trigonal RbLiRhF6 (P312, no. 149)
functional: AM05
volume: 16.9 Å³/atom

orthorhombic MnFe2Al3 (Cmmm, no. 65)
functional: LDA
net magnetic moment: 0.49 μB/atom

PbGe3 (P-4m2)
functional: LDA
volume: 26.1 Å³/atom

CuSiBiS (R3m)
functional: HSE06
volume: 23.5 Å³/atom

monoclinic Ge4SSe3 (Pm, no. 6), uniaxial [010] strain of +1%
functional: r2SCAN+rVV10
lattice constant a: 4.477 Å
lattice constant b: 3.792 Å
lattice constant c: 10.87 Å
density: 5.035 g/cm³
mean distance to the nearest neighbour: 2.509 Å
shortest distance from Se to its first shell of neighbours: 2.555 Å

tetragonal NaInS2 (I-42d, no. 122)
functional: PBEsol
hole mass (harmonic mean over directions): 0.634 m_e

triclinic C6H4ClNO2 (P1, no. 1), at a pressure of 2 GPa
functional: rVV10
volume: 9.9 Å³/atom
expt.: C6H4ClNO2 (P1) at ambient pressure: volume = 11.08 Å³/atom (90 K, diffraction)

hexagonal FePdS2 (P-6m2, no. 187)
functional: PBEsol
formation energy: -0.35 eV/atom